Calculated properties

In experiments on InGaZnO4 (R-3m), the density is 6.1 g/cm³ (single crystal, epitaxial film, X-ray reflectivity). We ran GGA-PBE on InGaZnO4 (R3m) (+0.8% uniaxial strain along [11-20]) and found that its a-axis length is 3.359 angstrom, its lattice parameter c is 26.09 angstrom, its density is 6.099 g/cm3, its mean NN distance is 2.011 angstrom, its minimum first-shell distance around In is 2.212 angstrom and its maximum distance from In to its first-shell neighbors is 2.228 angstrom.

We ran LDA on CoFe<sub>3</sub>Te<sub>4</sub> (P-4m2, #115) (+3% (001) biaxial strain, out-of-plane dimension fixed) (remark: doubtful) and found that its computed VBM–CBM gap is 0.00 eV.

As measured, Li4NH (I41/a) has a volume of 9.79 Å³/atom (293 K, diffraction). We ran PBE+D3(BJ) on lithium nitride hydride (I4<sub>1</sub>/a, #88) and found that its cell volume per atom is 9.1 Å^3/atom.

We ran PBE+SOC on a two-dimensional crystal of GeSb<sub>2</sub>Se<sub>4</sub> (under an in-plane biaxial strain of +1.5%) (remark: doubtful) and found that its vacuum work function is 4.91 eV.